Calculated properties

formula	symmetry	system	theory	remark	result	observed
rock-salt cadmium(II) sulfide	-	-	PBE	without LO-TO splitting	highest zone-center phonon 120 cm⁻¹	CdS (F-43m): highest zone-centre phonon 246 cm⁻¹ (film, 4.1 nm, 100 K, in situ resonant Raman)
TaVSi₄	P2, No. 3	biaxial ε∥ = +3%, (001) plane	LDA	-	longest distance from Si to its first shell of neighbours 3.227 Å; strain normal to the (001) plane -1.201 %	-
caesium hexafluorotitanate (Cs₂TiF₆)	P3̄m1, No. 164	-	PBEsol	-	formation energy -3.31 eV per atom	-
tin(IV) selenide (SnSe₂)	-	2D slab, constrained to the WSe₂ lattice	PBEsol	-	density of states within about 0.4 eV of the Fermi level 0.605 states/eV per atom	-